Computed values

rhombohedral SrZnO2 (R-3m, rhombohedral); HSE06; volume: 19.0 Å³/atom; vs experiment: SrZnO2 (Pnma): volume 13.90 Å³/atom (diffraction)
trigonal CdZn7S6Se2 (P3m1, trigonal), neutral Zn vacancy (site 4 of 7), cell size N_atoms = 48; r2SCAN; mean outward shift of the defect site's first shell of neighbours: -0.027 Å; largest shift of a host atom: 0.186 Å
orthorhombic Ca6AgGa5 (Cmmm, orthorhombic), (100) facet, film thickness 7.7 Å; HSE06 (remark: doubtful: the cells may differ in a second way, such as a distortion that only some of them made, so their differences needn't come from the stated change); density of states within about 0.2 eV of the Fermi level: 0.486 states/eV per atom
AuCuGa2O4 (P-6m2); r2SCAN; volume: 11.5 Å³/atom
tetragonal WPt6Ag (P4/mmm, tetragonal), Mg substituting for Ag, 1/4 substitution; AM05 (remark: doubtful: it includes the strain energy of another functional's geometry); substitution energy: -2.19 eV
trigonal Hf2Zr2NbS10 (P3m1, trigonal), Se substituting for S (site 4 of 10), 1/30 substitution; rMS-RPBEl (remark: doubtful: it includes the strain energy of another functional's geometry); substitution energy: 0.34 eV
cubic Sr3NBi (Pm-3m, cubic); PBEsol; theoretical band gap: 0.17 eV; vs experiment: optical gap 0.89 eV (at an unstated temperature, by diffuse reflectance, on a powder)
TaTiV3W (R3m); r2SCAN+SOC; density of states within about 0.4 eV of the Fermi level: 1.255 states/eV per atom
monoclinic In2Al3P2As3 (C2, monoclinic), (100) facet, film thickness 13.6 Å; HISS; theoretical smallest direct gap: 2.062 eV
monoclinic TaSn2PtSe8 (Pm, monoclinic), neutral Se vacancy (site 2 of 8), cell size N_atoms = 36; r2SCAN (remark: doubtful: the average over energy may be far from the value at the Fermi level itself, and can even change the other way); density of states within about 0.4 eV of the Fermi level: 0.231 states/eV per atom
tetragonal AgCuSb (P4/nmm, tetragonal); vdW-DF3-opt2; lowest optical phonon at the zone centre (negative if imaginary): 49.37 cm⁻¹
orthorhombic WSTe (Pmma, orthorhombic), sheet, number of layers: 2; HSE12; theoretical smallest direct gap: 1.852 eV
RhCo4Al5 (P4/mmm), Ni substituting for Rh, 1 in 4; PBEsol+DMFT; largest lasting moment of a d shell in the paramagnet: 0.233 μB; largest instantaneous moment of a d shell: 1.330 μB
tetragonal Hf4NbC5 (I4/m, tetragonal), (100) facet, film thickness 7.2 Å; r2SCAN+SOC (remark: doubtful: it includes the strain energy of another functional's geometry); surface energy: 2.60 J/m2
cubic RbKMnF6 (F-43m, cubic), (110) facet, film thickness 5.9 Å; SevenNet-l3i5+D3(BJ) (machine-learned potential); surface energy: 0.28 J/m2
YIr2O6, (11-20) film, slab thickness of about 10 Å, surface indexed in the ordered cell; LDA (remark: not the ground state); net moment: 0.00 μB/atom
trigonal CoAuCuSn3 (P-3m1, trigonal); PET-OMat-S (machine-learned potential); lowest optical phonon at the zone centre (negative if imaginary): 42.11 cm⁻¹
trigonal Mg3Zn5S8 (P3m1, trigonal), neutral S self-interstitial, 48-atom supercell, elemental reference states; PBEsol; defect formation energy: 1.48 eV
cubic Ti2CrCo (Fm-3m, cubic); r2SCAN (remark: doubtful); lowest optical phonon at the zone centre (negative if imaginary): 185.6 cm⁻¹
FePd5, (010) film, t ≈ 11 Å, outermost Pd atoms replaced with Cu; HSE06; theoretical band gap: 0.00 eV
cubic La3GaO (Pm-3m, cubic), B substituting for O, 1/8 substitution; HSE06; density of states within about 0.4 eV of the Fermi level: 0.460 states/eV per atom
orthorhombic RhNi3Si2 (Pmc21, orthorhombic); WC (remark: doubtful: it includes the strain energy of another functional's geometry); energy of formation: -0.68 eV/atom
A15 Mo3Si, In substituting for Si, 25% In-doped; PBEsol+DMFT; largest lasting moment of a d shell in the paramagnet: 0.041 μB; largest instantaneous moment of a d shell: 1.749 μB
BaZrN2, (100) film, thickness t ≈ 10 Å; r2SCAN; electron affinity: 1.12 eV